First-principles data

GGA-PBE predicts that Cu4AlGa3O8 (P-3m1) has a V/N of 11 Å^3/atom.
LDA gives Hf3ZrCN3 (R3m) (ε_[0001] = -1%, uniaxial) a V/N of 11 Å^3/atom.
Measurements on unstrained H2PbFe2As2O10 (C2/m) find a volume of 11.50 Å³/atom (diffraction). GGA-PBE predicts that H2PbFe2As2O10 (C2/m) (-3% biaxial strain in the (100) plane) has a V/N of 12 Å^3/atom.
PET-OMat-S (machine-learned potential) gives Sn2Si3Ge5 (C2) (-2% uniaxial strain along [100]) a V/N of 24 Å^3/atom.
GGA-PBE gives Fe3CoB4 (Imm2) (ε_[100] = -0.5%, uniaxial) a V/N of 8 Å^3/atom.
PBE+D3 predicts that HAsSe3 (R-3) has a V/N of 18 Å^3/atom.
GGA-PBEsol predicts that CaPbRu2O6 (I-42m) has a V/N of 12 Å^3/atom.
Measurements on MgLa (Pm-3m) find a volume of 31.29 Å³/atom (diffraction). PET-OMAD-S (machine-learned potential) predicts that B2 MgLa (Pm-3m) has a V/N of 30 Å^3/atom.
SevenNet-0 (machine-learned potential) predicts that LiCu (Pm-3m) has a V/N of 13 Å^3/atom.
PET-OMAD-S (machine-learned potential) gives Cu6Al5 (C2/c) a V/N of 14 Å^3/atom.
GGA-PBE gives NdFeSi (P4/nmm) a V/N of 19 Å^3/atom.
MACE-MPA-0 (machine-learned potential) gives HfTa2C3 (I4/mmm) a V/N of 12 Å^3/atom.
LDA gives Ti2Ru4PtAl3 (R3m) (ε_[0001] = +1.5%, uniaxial) a V/N of 14 Å^3/atom.
In experiments on unstrained RuTe2 (Pa-3), the volume is 21.75 Å³/atom (diffraction). r²SCAN gives cubic ruthenium ditelluride ((001)-plane biaxial strain: +1%) a V/N of 23 Å^3/atom.
Stillinger-Weber (force field) predicts that CdZnSe2 (P3m1) (ε_[0001] = +0.5%, uniaxial) has a V/N of 25 Å^3/atom.
GGA-PBE gives CuAlCr4S8 (F-43m) a V/N of 18 Å^3/atom.
In the lab, MgS (Fm-3m) shows a volume of 17.61 Å³/atom (diffraction). CHGNet 0.3.0 (machine-learned potential) predicts that niningerite (magnesium sulphide) has a V/N of 18 Å^3/atom.
SevenNet-l3i5+D3(BJ) (machine-learned potential) predicts that Si11GeN16 (P1) (ε_[001] = +2%, uniaxial) has a V/N of 11 Å^3/atom.
As measured, In2CuO4 (I4/mmm) has a volume of 13.51 Å³/atom (diffraction). GGA-PBEsol gives In2CuO4 (I4/mmm) a V/N of 11 Å^3/atom.
Experiment gives Au (Fm-3m) a volume of 16.88 Å³/atom (293 K, diffraction). GGA-PBE gives Au (Fm-3m) a V/N of 18 Å^3/atom.
r²SCAN predicts that NaLi2Sb (Fm-3m) has a V/N of 20 Å^3/atom.
PET-OMat-S (machine-learned potential) gives WTa3O8 (Cmmm) a V/N of 12 Å^3/atom.
PW91 predicts that LiIn3 (Pm-3m) has a V/N of 24 Å^3/atom.
As measured, MnSe (P63mc) has a volume of 24.70 Å³/atom (diffraction). GGA-PBEsol predicts that manganese(II) selenide (MnSe) (R-3m) has a V/N of 19 Å^3/atom.